Computed values

formula & symmetry & experimental value & functional & bulk modulus B_0 [GPa] \\
\hline
KAuAl2Te4 & I4_1/acd & - & r²SCAN & 23 \\
SnAs2 & Pnma & - & r²SCAN & 30 \\
Zn3Si2O7 & P2_1 & - & r²SCAN & 73 \\
Hf3TiSn4O12 & R-3 & - & r²SCAN & 31 \\
Na3BO3 & P6_3/m & - & r²SCAN & 55 \\
AcGaN2 & P2_12_12_1 & - & r²SCAN & 134 \\
NaCl-type LaN & - & bulk modulus 135 GPa (rocksalt (B1), powder, 300 K, high-pressure XRD) & r²SCAN & 132 \\
Sr6Cu2O9 & P4/mnc & - & r2SCAN+U & 92 \\